formula, symmetry, case, theory, volume [A^3/atom], measured
SbGeSi₆, R3, -, PET-OMat-S (machine-learned potential), 20.5, -
TiZn₂Sb, P4/mmm, -, HISS, 17.0, -
ordered Hg₀.₂₅Cd₀.₂₅Zn₀.₅Se, Pmm2, -, PET-OMat-S (machine-learned potential), 26.8, -
ordered AuIn₀.₅Ga₀.₅Se₂, I4̄2m, -, r²SCAN, 26.1, -
GaAs, P42/mnm, +1.2% biaxial strain in the (001) plane, HSE06, 24.7, unstrained GaAs (F-43m): volume = 22.59 Å³/atom (diffraction)
SrLaAuSTe₂, Cmcm, -1.6% biaxial strain in the (001) plane, PBEsol, 27.3, -
Cd₄Zn₃S₆Se, R3m, +1% biaxial strain in the (0001) plane, PBEsol, 23.0, -
MgMo₂Pt₃, P4/mmm, -, r2SCAN+SOC, 15.2, -